Simulation summary

When a (10-10)-cut slab of PdTe2 (about 10 Å thick) is calculated with r²SCAN, the calculated band gap is 0.00 eV.
When AlInPAs (space group R3m, rhombohedral) is calculated with HSE06@PBE, the calculated band gap is 1.27 eV.
We ran GGA-PBEsol on the (110) surface of PbSn4Se5 (space group I4/mmm) (6.0 Å film) and found that its calculated band gap is 0.55 eV.
When a (11-20)-oriented surface of Ca2NCl (space group R-3m, rhombohedral) (7.2 Å film) is calculated with HSE06@PBE, the calculated band gap is 2.09 eV.
In experiments on bulk HfSiO4 (amorphous), the band gap is 6.0 eV. When a (10-10)-oriented surface of HfSiO4 (space group P63mc, hexagonal) (5.1 Å film) is calculated with HSE, the calculated band gap is 6.07 eV.
We ran PBE0@PBE on NaBiF4 (space group R-3m) and found that its calculated band gap is 6.74 eV.
Experiment gives Ga3P2Sb (alloy, F-43m) a band gap of 1.65 eV (film). When a (11-20)-oriented surface of Ga3P2Sb (space group P3m1, trigonal) (7.9 Å film) is calculated with rSCAN, the calculated band gap is 1.09 eV.
When a (001)-cut slab of RbBr (about 10 Å thick, with Cs for the outermost Rb) is calculated with GGA-PBE, the calculated band gap is 4.21 eV.
We ran LAK on Bi6Pd4PtRu (space group R-3, rhombohedral) and found that its calculated band gap is 0.00 eV.
When a 2D slab of BiSb3TeSe5 is calculated with HSE06@PBE, the calculated band gap is 1.02 eV.
As measured, bulk In2Te3 (F-43m) has a band gap of 1.2 eV. We ran GGA-PBE on the (11-20) surface of Bi2Te3-type In2Te3 (space group R-3m) (8.6 Å film) (remark: doubtful: the gap is so narrow that the bands may be crossed or inverted) and found that its calculated band gap is 0.08 eV.
We ran HSE06@PBE on Al3Ga3InYN8 (space group Pm, monoclinic) and found that its calculated band gap is 3.12 eV.
When CdBeO2 (space group Pmn21, orthorhombic) is calculated with r²SCAN, the calculated band gap is 1.31 eV.
As measured, bulk In2O3 (corundum (α), R-3c) has an optical gap of 3.7 eV. When the (0001) surface of corundum-type In2O3 (space group R-3c) (9.7 Å film) is calculated with HSE, the calculated band gap is 2.87 eV.
We ran LDA on tetragonal perovskite ZrSrO3 and found that its calculated band gap is 3.56 eV.
When AgCuLiTeS3I (space group P1, triclinic) is calculated with HSE, the calculated band gap is 2.07 eV.